First-principles data

* Na2LaBiTe3S (Pm): DFT-r2SCAN electron effective mass 0.29 m_e
* orthorhombic indium gallium aluminum phosphide InGaAlP<sub>3</sub> (Cmc2<sub>1</sub>): DFT-HSE06 calculated band gap 2.10 eV
* trigonal Al<sub>2</sub>PAs (P3m1), -2.4% biaxial strain in the (0001) plane: DFT-r2SCAN lattice constant a 3.838 Å, lattice constant c 6.539 Å, density 3.183 g/cm³, mean distance to the nearest neighbour 2.370 Å, shortest distance from P to its first shell of neighbours 2.356 Å, longest distance from P to its first shell of neighbours 2.372 Å
* 1T-platinum disulfide, +3% biaxial strain in the (10-10) plane, other dimensions held: r2SCAN+D3(BJ) (remark: without LO-TO splitting) highest zone-center phonon 335 cm-1 [observed: PtS2 (P-3m1): highest zone-centre phonon = 343 cm⁻¹ (film, Raman)]